Within DFT (LDA), K2Ba2Hg2BiSb [P-4m2] (remark: doubtful: it includes the strain energy of another functional's geometry) is found to have an energy of mixing from KBaHgBi and KBaHgSb in the F-43m structure of 0.081 meV/atom. orthorhombic YNiGa2 [Cmcm] was studied in DFT-HSE06, where its volume equals 17.2 Å³ per atom. Experimentally, it has a volume of 17.18 Å³/atom (diffraction).